compound	symmetry	case	lab value	method	remark	result
Ir1 O3 Ti1	R3c	-	-	LDA	-	DOS near E$_F$ (about ±0.2 eV) 0.960 states/eV per atom; electron spin polarization in an energy window around E$_F$ 4.57 %; largest local magnetic moment (spin contribution) 0.073 μ_B
TiWTaC3	P3m1	-1.5% biaxial strain in the (0001) plane, other dimensions held	-	LDA	-	DOS near E$_F$ (about ±0.2 eV) 0.334 states/eV per atom
Ir1 Ru1 Si4	R-3m	ε$_{biax}$ = +1% in the (0001) plane	-	PW91	-	DOS near E$_F$ (about ±0.2 eV) 0.534 states/eV per atom
As1 B1 Ga2 Sb2	P3m1	-	-	PBE	doubtful	DOS near E$_F$ (about ±0.2 eV) 0.033 states/eV per atom
In2 Ni3 Sb2	C2/m	[100]–[010] shear strain: +3%	-	PBE	-	DOS near E$_F$ (about ±0.2 eV) 0.491 states/eV per atom; total energy per atom referenced to zero strain 1.513 meV/atom; shear component of the stress tensor 0.897 GPa
C54 TiSi$_2$	-	ε$_{biax}$ = +2% in the (001) plane	-	PBE	-	DOS near E$_F$ (about ±0.2 eV) 0.353 states/eV per atom
Si4 Ti3 W1	Pmm2	ε$_{biax}$ = -0.5% in the (001) plane	-	PBE	-	DOS near E$_F$ (about ±0.2 eV) 0.523 states/eV per atom; total energy per atom referenced to zero strain 0.800 meV/atom; mean in-plane stress (negative in compression) -1.396 GPa
ψ-Au$_3$In$_2$	-	-	-	PBE+D3(BJ)	-	DOS near E$_F$ (about ±0.2 eV) 0.266 states/eV per atom
Sn3Ge	P-4m2	-	-	PW91	-	DOS near E$_F$ (about ±0.2 eV) 0.095 states/eV per atom
Cu3 S4 Sb1	I-43m	lattice parameters set to Na$_3$SbS$_4$ values	-	LDA	-	DOS near E$_F$ (about ±0.2 eV) 0.594 states/eV per atom
fcc Co	-	ε$_{biax}$ = -1.2% in the (001) plane	Co (cubic close-packed (fcc), nanocrystalline, Fm-3m): ordered moment 1.8 μB (film, 21.6 nm, for Co, 300 K, SQUID magnetometry)	PBE	-	DOS near E$_F$ (about ±0.2 eV) 1.173 states/eV per atom; average Fermi velocity 3.720 10⁵ m/s; electron spin polarization in an energy window around E$_F$ -73.57 %; largest local magnetic moment (spin contribution) 1.733 μ_B; total energy per atom referenced to zero strain 2.990 meV/atom; mean in-plane stress (negative in compression) -3.458 GPa
Ti2SeS	Pmm2	+3.6% biaxial strain in the (010) plane	-	PBE	doubtful	DOS near E$_F$ (about ±0.2 eV) 0.228 states/eV per atom
Au1 Pb4 Pd1	I422	ε$_{biax}$ = +1.2% in the (001) plane	-	PBEsol	-	DOS near E$_F$ (about ±0.2 eV) 0.451 states/eV per atom
LuNi2B2Ge	I4/mmm	-	-	r²SCAN+rVV10	-	DOS near E$_F$ (about ±0.2 eV) 0.331 states/eV per atom
CrNbC2	P4/mmm	-	-	revPBE	-	DOS near E$_F$ (about ±0.2 eV) 0.534 states/eV per atom; average Fermi velocity 3.300 10⁵ m/s; electron spin polarization in an energy window around E$_F$ 41.18 %; G$_H$ 165.1 GPa; E$_{VRH}$ 405.0 GPa; elastic stiffness c11 487.2 GPa
Cu	I4/mmm	-	-	PBEsol	-	DOS near E$_F$ (about ±0.2 eV) 0.297 states/eV per atom; average Fermi velocity 11.13 10⁵ m/s; energy relative to bcc -0.35 meV/atom
BeHg3O4	I-42m	-	-	PBE	doubtful	DOS near E$_F$ (about ±0.2 eV) 0.086 states/eV per atom
ReFePtNi	Pmmm	on the lattice of MnFePtNi	-	LDA (VWN)	-	DOS near E$_F$ (about ±0.2 eV) 1.674 states/eV per atom; electron spin polarization in an energy window around E$_F$ -2.01 %; largest local magnetic moment (spin contribution) 1.780 μ_B
Mn2 Pd1 S1 Se2	P3m1	lattice parameters set to Mn$_2$NiSSe$_2$ values	-	PBE	-	DOS near E$_F$ (about ±0.2 eV) 0.367 states/eV per atom; electron spin polarization in an energy window around E$_F$ 38.28 %; largest local magnetic moment (spin contribution) 4.260 μ_B
Hf1 N3 Nb1 Zr1	P3m1	uniaxial strain ε = +4.5% along [0001]	-	PW91	-	DOS near E$_F$ (about ±0.2 eV) 0.358 states/eV per atom; uniaxial normal stress (compression negative) 13.03 GPa
CdSnN2	P3m1	-	-	PBEsol	-	DOS near E$_F$ (about ±0.2 eV) 0.187 states/eV per atom; average Fermi velocity 1.801 10⁵ m/s
VFeBr6	-	sheet, +0.8% biaxial strain in its plane	-	PBEsol	not the ground state	DOS near E$_F$ (about ±0.2 eV) 1.475 states/eV per atom; electron spin polarization in an energy window around E$_F$ 14.03 %; largest local magnetic moment (spin contribution) 3.581 μ_B; total energy per atom referenced to zero strain 0.451 meV/atom; mean in-plane 2D stress (positive = tensile) 0.252 N/m
NiSe	Fm-3m	+0.5% biaxial strain in the (001) plane	-	PBEsol	-	DOS near E$_F$ (about ±0.2 eV) 0.729 states/eV per atom; average Fermi velocity 7.026 10⁵ m/s; total energy per atom referenced to zero strain 0.577 meV/atom; mean in-plane stress (negative in compression) 1.393 GPa
body-centered cubic Ru	-	-	-	r2SCAN	-	DOS near E$_F$ (about ±0.2 eV) 1.806 states/eV per atom; average Fermi velocity 3.943 10⁵ m/s